First-principles data

crystal; space group; system; functional; mean atomic volume [Å³ per atom]; lab value
ordered PbS0.25Se0.5Te0.25; R3m, No. 160; -1% isotropic strain within the (0001) plane; DFT (PBE); 30.2; -
Gd2SiWO8; I-4, No. 82; -; SevenNet-0+D3(BJ) (machine-learned potential); 12.1; -
GeSc2Te4; R-3m, No. 166; -; r2SCAN+rVV10; 29.1; -
Hf2N; P4_2/mnm, No. 136; +1.2% isotropic strain within the (001) plane; SevenNet-l3i5 (machine-learned potential); 15.7; -
SnZrSr2O6; C2/m, No. 12; +1.5% isotropic strain within the (001) plane; DFT (PBE); 14.3; -
TaWSe2Te2; P-6m2, No. 187; -; PBE+D3(BJ); 22.5; -
ZnMg2O3; P-6m2, No. 187; -; optB86b-vdW; 11.3; -
SiC; Amm2, No. 38; +2% isotropic strain within the (001) plane; Tersoff (force field); 11.1; unstrained SiC (24-layer polytype, R3m): volume 10.37 Å³/atom (diffraction)
B2NP; Cm; +1.2% uniaxial strain along [001]; PBE+D3; 9.9; -
MoSnTe4; P3m1, No. 156; -; r2SCAN+rVV10; 29.3; -
ordered Sn0.25Ge0.5Si0.25O2; Imm2, No. 44; -; MACE-MPA-0 (machine-learned potential); 10.0; -
ordered In1.5Ga0.5O3; R3, No. 146; -; DFT (PBE); 12.3; -